Compound & Space group & System & Theory & Remark & Result & experiment \\
\hline
CuO & P42/mmc & under biaxial strain of +4.5% in the (100) plane & PET-MAD-S 1.6 (machine-learned potential) & - & mean atomic volume 11 Å³/atom & unstrained CuO (C2/c): volume 10.13 Å³/atom (diffraction) \\
Ti4WRu3 & P4/mmm & - & r2SCAN & - & mean atomic volume 15 Å³/atom & - \\
Mg2Se3Sr & Immm & - & vdW-DF2 & - & effective mass of electrons 0.15 mₑ & - \\
TaMo5 & C2/m & - & PET-MAD-S 1.6 (machine-learned potential) & without LO-TO splitting & highest Γ-point phonon frequency 221 cm^-1 & - \\